DFT results

1. intermetallic Mg6PdIn2 (P-62m): vdW-DF-cx E_form -0.3 eV per atom
2. chalcopyrite silver aluminum sulfide (I-42d): mTASK calculated band gap 3.9 eV [experimental value: band gap = 3.13 eV (chalcopyrite)]
3. Ca2HgNSb (P4/mmm): vdW-DF3-opt2 (remark: without LO-TO splitting) ω_max(Γ) 403 cm⁻¹
4. delta′-NbN (P63/mmc), +0.75% uniaxial strain along [1-100]: PBEsol mean atomic volume 10 Å³/atom [experimental value: unstrained NbN (P63/mmc): volume = 10.55 Å³/atom (diffraction)]
5. intermetallic RhCu5 (Cmmm), [100], [001] shear strain component = +5.4%: PET-MAD-S 1.6 (machine-learned potential) strain energy per atom 10.08 meV atom⁻¹, σ_shear 5.001 GPa
6. Be5MgS4Te2 (P3m1): HSE06 mean atomic volume 18 Å³/atom
7. cadmium lead sulfide (CdPb3S4) (R3m), at p = 0.5 GPa: r2SCAN+rVV10 mean atomic volume 31 Å³/atom
8. YSeF (yttrium fluoroselenide) (P-6m2): PET-MAD-S 1.6+D3(BJ) (machine-learned potential) mean atomic volume 18 Å³/atom [experimental value: YSeF (Pnma): volume = 21.28 Å³/atom (diffraction)]
9. francium gold copper sulfide (FrAu2CuS2) (C2/m): TASK calculated smallest valence-to-conduction band gap at the same k-point 2.676 eV
10. intermetallic Nb2W3Mo4 (P-3m1), (0001) in-plane biaxial strain of -0.5%: r2SCAN (remark: without LO-TO splitting) ω_max(Γ) 258 cm⁻¹
11. barium technetium hydride (Ba2TcH7) (Cm): PBEsol crystallographic density Dx 4.588 g/cm³, avg. NN distance rNN 1.883 Å, lattice constant a 7.921 Å, lattice constant b 8.575 Å, c 5.658 Å, interaxial angle β in the conventional cell 134.4 deg
12. Al2BP3 (P3m1), -1% biaxial strain in the (0001) plane: r2SCAN calculated smallest valence-to-conduction band gap at the same k-point 1.657 eV
13. intermetallic PdGaAl (F-43m): PBEsol lowest zone-center optical phonon frequency (negative if imaginary) 179.5 cm⁻¹, 300 K electron mean free path 10.18 nm
14. titanium niobium carbide (TiNbC2) (R3m): SevenNet-0 (machine-learned potential) (remark: without LO-TO splitting) ω_max(Γ) 656 cm⁻¹
15. intermetallic Pd5Au (P4/mmm): EAM (force field) lowest zone-center optical phonon frequency (negative if imaginary) 56.23 cm⁻¹
16. ordered Sc0.125In0.75Ga0.125N (P3m1): r2SCAN+SOC (remark: doubtful: it includes the strain energy of another functional's geometry) E_form -0.4 eV per atom